- stumpflite (PtSb): GGA-PBEsol intrinsic resistivity at 300 K 17.0 μΩ·cm
- hcp Sc: GGA-PBEsol intrinsic resistivity at 300 K 41.4 μΩ·cm; vs experiment: resistivity = 61 μΩ cm (hcp)
- D022 Al$_{3}$Ti: GGA-PBEsol intrinsic resistivity at 300 K 9.9 μΩ·cm; vs experiment: Al3Ti (I4/mmm): resistivity = 20 μΩ cm (film, approximate value)
- Ag, ε$_{biax}$ = +1.5% in the (001) plane: GGA-PBEsol intrinsic resistivity at 300 K 1.7 μΩ·cm; vs experiment: unstrained Ag (Fm-3m): resistivity = 1.6 μΩ cm (300 K)
- MoTa (P4/nmm, no. 129): r²SCAN intrinsic resistivity at 300 K 6.1 μΩ·cm
- YLi2B2C (I4/mmm): GGA-PBEsol intrinsic resistivity at 300 K 34.3 μΩ·cm
- NbZrCN (P3m1, no. 156): r²SCAN intrinsic resistivity at 300 K 24.4 μΩ·cm
- PdLi (P$\bar{6}$m2, no. 187): r²SCAN (remark: doubtful) intrinsic resistivity at 300 K 3.1 μΩ·cm
- ZnAu (Pm$\bar{3}$m, no. 221), lattice parameters set to CuZn values: GGA-PBEsol intrinsic resistivity at 300 K 3.2 μΩ·cm
- EuGe2-type BaSi$_{2}$: r²SCAN intrinsic resistivity at 300 K 32.7 μΩ·cm
- AuIn2 (Fm-3m), +1% biaxial strain in the (111) plane: GGA-PBEsol intrinsic resistivity at 300 K 8.1 μΩ·cm; vs experiment: unstrained AuIn2 (Fm-3m): resistivity = 8 μΩ cm (295 K, quoted from Jan et al.)
- TaW3 (P4/mmm): GGA-PBEsol intrinsic resistivity at 300 K 3.9 μΩ·cm